DFT results

compound & space group & system & theory & remark & result & observed \\
\hline
AlGa3P4 & No. 156 & Si atom occupying a Ga lattice site (site 2 of 3), doped with 16.7% silicon & DFT (PBEsol) & - & lattice constant a 3.861 Å; lattice constant c 12.40 Å; mean distance from the doped site to its 4 nearest neighbours 2.284 Å; change in volume per atom -0.750 % & - \\
BiLi3 & - & (0001)-cut slab, ~8 Å thick, outermost Li replaced by Na & DFT (PBE) & - & mean distance to the nearest neighbour 2.864 Å; height between the outermost atoms 7.474 Å; distance from a replaced site to the nearest atom of the rest of the film 2.993 Å & - \\
Hf2ZrTiO8 & P2/m & - & GW (G0W0 from PBE) & - & calculated band gap 4.0 eV & - \\
Ga5P2As3 & Imm2 & (100) surface, 3.9 Å film & DFT (PBEsol) & doubtful: the k-points may have missed a band edge, or a crossing of bands & calculated band gap 1.6 eV & bulk GaAs0.6P0.4 (alloy, F-43m): band gap 1.91 eV (300 K) \\
ScSbSeTe2 & No. 160 & neutral antisite Sb on the Te sublattice (next to 3 Sb), -1% biaxial epitaxial strain on (0001) (ordered-phase indexing), 35-atom simulation cell, elemental phases as reference & DFT (PBE) & doubtful: it includes the strain energy of another functional's geometry & formation energy 0.1 eV & - \\
MgHg2STe2 & No. 44 & (100) slab, slab thickness = 4.5 Å & DFT (PBE) & - & electron affinity 4.1 eV & - \\
NiAs-type CrSb & - & (11-20) slab, slab thickness = 3.9 Å & DFT (PBEsol) & - & magnetic moment 1.5 μB/atom & - \\
TiO2(B) & - & - & HSE03 & - & calculated smallest direct gap 4.193 eV & TiO2 (anatase, I41/amd): smallest direct gap 3.98 eV (experiment quoted from earlier work) \\
Sb2SeTe2 & No. 166 & - & r²SCAN+D4 & doubtful: it includes the strain energy of another functional's geometry & formation energy -0.2 eV/atom & - \\
La2GeBr2 & No. 166 & isolated sheet, 2-layer-thick film & BLYP+D3 & - & ionization potential 4.4 eV & - \\
Cd5S3Se2 & No. 160 & (11-20) slab, slab thickness = 4.2 Å & SCAN & - & calculated smallest direct gap 2.361 eV & - \\
AlTi & No. 12 & (010) slab, slab thickness = 13.2 Å & DFT (PBEsol) & - & surface energy 2.0 J/m2 & - \\
SrEuAsI & No. 160 & - & DFT (PBEsol) & - & lattice constant a 4.459 Å; lattice constant c 22.69 Å; density 5.627 g/cm³; mean distance to the nearest neighbour 3.087 Å; shortest distance between two atoms 2.966 Å & - \\
SnGe2N4 & No. 11 & - & SevenNet-l3i5 (machine-learned potential) & - & formation energy 0.1 eV/atom & - \\
Ge2SSe & - & Al substituting for Ge (next to 2 S and 1 Se) in a sheet, 12.5% Al & DFT (PBE) & doubtful & work function 3.3 eV & - \\
Nb2Br5Cl3 & No. 8 & - & PBE+D3(BJ) & doubtful & static dielectric constant 8 & - \\